formula & symmetry & case & functional & average volume per atom [Å³/atom] & measured \\
\hline
CuS & R-3m & no spin & DFT-r2SCAN & 17.4 & CuS (P63/mmc): volume = 17.01 Å³/atom (diffraction) \\
BaZnAsF & P4/nmm & - & r2SCAN+rVV10 & 21.0 & - \\
CaMg$_3$O$_4$ & Cmmm & - & DFT-r2SCAN & 10.5 & - \\
Lu2CuAl & P4/mmm & - & DFT-PBEsol & 19.9 & - \\
Pb$_2$Hf$_5$N$_4$ & P-6m2 & - & DFT-r2SCAN & 16.1 & - \\
Zr5Sb3N & P63/mcm & - & DFT-r2SCAN & 19.7 & - \\
LaMgAlSiN$_4$ & P3$_1$ & - & DFT-r2SCAN & 12.4 & - \\
SrAcAlTiO6 & F-43m & - & DFT-HSE06 & 11.6 & - \\
Na12BiNb3O16 & R3m & - & DFT-r2SCAN & 12.3 & - \\
Ca$_3$SiO$_5$ & P6$_3$mc & - & DFT-r2SCAN & 13.6 & Ca3SiO5 (Cm): volume = 13.36 Å³/atom (diffraction) \\
ZrGeTe & P4/nmm & no spin & r2SCAN+rVV10 & 22.9 & ZrGeTe (P4/nmm): volume = 21.42 Å³/atom (diffraction) \\
MgNi$_{21}$In$_6$N$_7$ & R-3 & - & DFT-r2SCAN & 11.2 & - \\
TlSbSe$_2$ & C2/m & - & r2SCAN+rVV10 & 27.9 & TlSbSe2 (Cmmm): volume = 28.21 Å³/atom (diffraction) \\
K$_2$ZnNiO$_4$ & P2/c & - & DFT-r2SCAN & 11.9 & - \\
Gd$_4$Sb$_3$ & I-43d & - & r2SCAN+rVV10 & 28.4 & - \\
Si$_{13}$Se$_2$ & P-4m2 & - & r2SCAN+rVV10 & 21.2 & - \\
Th$_2$CdZnAs$_2$N$_2$ & R3m & - & r2SCAN+rVV10 & 19.9 & - \\
chalcopyrite CuAlTe$_2$ & - & - & DFT-r2SCAN & 27.4 & - \\
TeO2 & Ia-3 & - & r2SCAN+rVV10 & 15.3 & TeO2 (P41212): volume = 14.70 Å³/atom (diffraction) \\
GaCrO$_4$ & C2/m & - & DFT-r2SCAN & 11.8 & - \\
Ba12Zn11PdZr2S28 & P1 & - & HSEsol & 23.9 & - \\
CuTh$_2$N$_3$ & Immm & - & DFT-r2SCAN & 14.7 & - \\
Cs3Na2Ti8O18 & Cm & - & DFT-r2SCAN & 14.7 & - \\
DyO(NO$_3$) & Aem2 & - & rev-vdW-DF2 & 12.4 & - \\
SrCu$_2$SiSe$_4$ & C2 & - & r2SCANh & 23.4 & - \\
Hg3In2Te2O12 & Pn-3 & - & r2SCAN+rVV10 & 13.0 & - \\
In3Zr9N10 & P-3m1 & - & DFT-r2SCAN & 14.1 & - \\
Cu11Hg6ZnSn5BTe24 & P1 & - & HSEsol & 28.6 & - \\
AlBe$_{10}$Cl$_{3}$F$_{20}$ & C2, no. 5 & - & DFT-r2SCAN & 15.2 & - \\
AgCuReCl6 & R3 & - & r2SCAN+rVV10 & 21.9 & - \\
GdAg$_{24}$InAl$_6$F$_{48}$ & P-1 & - & r2SCANh & 13.5 & - \\
CuTcO4 & P-3 & - & r2SCAN+U+rVV10 & 16.7 & - \\